First-principles data

* TaNiGe (tantalum nickel germanide) (P4/nmm, #129): MACE-MPA-0 (machine-learned potential) formation enthalpy -0.37 eV atom⁻¹
* FrNa₂LiCu₂P₂ (C2/m, #12), at 1 GPa: B3PW91 lowest photon energy hν with α ≥ 10 μm⁻¹ 2.284 eV, reflectivity R(λ = 589 nm) 29.86 %, 589 nm refractive index 3.391, optical constant k at λ = 589 nm 0.241, 193 nm refractive index 1.480, optical constant k at λ = 193 nm 1.714
* HgCN2 (R-3m): r2SCAN cell volume per atom 14.2 Å³ per atom [measured: HgCN2 (P21/c): volume = 15.25 Å³/atom (diffraction)]
* ordered Mg₀.₅Zn₀.₅Pt₃ (Fm3̄m, #225), -0.8% biaxial strain in the (111) plane: rVV10 mean density of states in a window of roughly ±0.2 eV centred on EF 0.954 states/eV per atom, strain energy 2.147 meV per atom, average of the two in-plane principal stresses (tension taken as positive) -2.823 GPa
* NaCdF₃ (sodium cadmium fluoride) (Pm3̄m, #221): PBEsol frequency of the lowest Γ-point optical mode (negative values denote imaginary frequencies) -125.7 cm-1, mean electronic dielectric constant ε∞ 2.242, lowest photon energy hν with α ≥ 10 μm⁻¹ 4.688 eV, reflectivity R(λ = 589 nm) 4.083 %, 589 nm refractive index 1.506, optical constant k at λ = 589 nm 0.000
* NaScAg₂Cl₆ (sodium scandium silver chloride) (R3, #146), at 6 GPa: LDA (remark: doubtful) electron effective mass 2.34 mₑ
* ordered Hf₀.₅Zr₀.₅Se₁.₇₅Te₀.₂₅ (Cm, #8), +2% uniaxial strain along [001], other dimensions held: rVV10 mean density of states in a window of roughly ±0.4 eV centred on EF 0.188 states/eV per atom, strain energy 3.270 meV per atom, uniaxial stress (tension positive) 1.948 GPa
* ordered K₀.₅Rb₀.₅CdSbCl₆ (C2, #5), on the lattice of KRbCd2Ir2Cl12: HSE06 computed electronic band gap 4.19 eV
* Pd₂AlSi (palladium aluminum silicide) (P2₁/c, #14): PET-MAD-S 1.6 (machine-learned potential) Voigt–Reuss–Hill shear modulus 60.88 GPa, Hill-averaged Young's modulus 159.4 GPa, Voigt-Reuss-Hill Poisson ratio ν_VRH 0.309, longitudinal wave speed cL in a polycrystal 5.465 km/s, vt (polycrystal) 2.874 km/s, Debye characteristic temperature from elastic data 387.2 K
* TiIr2 (Cmmm): HSE06 frequency of the lowest Γ-point optical mode (negative values denote imaginary frequencies) 87.12 cm-1
* GeSiCSn (I2₁2₁2₁, #24): r2SCAN cell volume per atom 17.9 Å³ per atom
* ordered Hf₀.₅Zr₀.₅B₂ (P6/mmm, #191), -3% biaxial strain in the (10-10) plane, other dimensions held: OFR2 mean density of states in a window of roughly ±0.2 eV centred on EF 0.098 states/eV per atom, strain energy 39.74 meV per atom, average of the two in-plane principal stresses (tension taken as positive) -22.24 GPa
* KZnBi (P4/nmm): WC formation enthalpy -0.26 eV atom⁻¹
* ordered Ge₀.₅Si₃.₅C (Imm2, #44): r2SCAN+SOC computed electronic band gap 0.00 eV
* K₃GaH₂F₄ (C2/m, #12): PBEsol static dielectric constant κ 8.7
* Ru5NiSi6 (C2/m), +2% uniaxial strain along [010], other dimensions held: PBEsol computed electronic band gap 0.00 eV